First-principles data

[PBEsol+D3(BJ)] AgAuCl4 (silver tetrachloroaurate) [C2/m]: theoretical smallest direct gap = 0.846 eV
[r²SCAN] AgCd2GaTe4 [I-42m]: theoretical smallest direct gap = 0.974 eV
[HSE06] MgZn2O3 [P-3m1]: theoretical smallest direct gap = 3.321 eV; vs lab value: MgZn2O3 (alloy, P63mc): band gap 3.99 eV (film, optical transmission)
[GW (G₀W₀@r²SCAN)] NaNbWO6 [P-421m]: theoretical smallest direct gap = 3.941 eV, median photon energy hν for optical transitions = 7.588 eV
[DD-RSH-CAM] ZrP2O6H2 [P-3m1]: theoretical smallest direct gap = 8.271 eV
[HSE06] AlB6P7 [R3]: theoretical smallest direct gap = 3.063 eV
[HSE06+D3(BJ)] CuGaTe2 (copper gallium ditelluride) [Pm], biaxially strained by -1.6% in the (001) plane (remark: doubtful): theoretical smallest direct gap = 0.975 eV; vs lab value: unstrained CuGaTe2 (chalcopyrite, I-42d): band gap 1.24 eV (direct)
[MS2] CaAu2Se4 [I41/a], at p = 1 GPa: theoretical smallest direct gap = 0.504 eV
[r²SCAN] Pb2TiSnO6 [Fm-3m]: theoretical smallest direct gap = 3.108 eV
[r²SCAN] Ba5Bi4 [Cmce], at p = 2 GPa: theoretical smallest direct gap = 0.554 eV
[GGA-PBEsol] LaScAl2O6 [Imm2], biaxially strained by -1.6% in the (001) plane: theoretical smallest direct gap = 3.623 eV
[LDA] ZnLuAlS4 [I-4]: theoretical smallest direct gap = 2.679 eV
[evGW@r²SCAN] ordered Li4Sn0.5Si0.5O4 [Amm2]: theoretical smallest direct gap = 7.263 eV
[GGA-PBEsol] NaGaS2 [I-42d]: theoretical smallest direct gap = 2.611 eV
[mBJ] InAlS3 [R3c], biaxially strained by +2% in the (0001) plane: theoretical smallest direct gap = 2.671 eV
[HSE06] CTe2 (carbon ditelluride) [Pa-3]: theoretical smallest direct gap = 1.905 eV